How well do first-principles methods describe NbSeCl3 (P2/c)?

Volume: calculated: r²SCAN+rVV10 24.77 Å³/atom; r²SCAN+D4 25.43 Å³/atom | experiment: 25.03 Å³/atom (293 K, diffraction)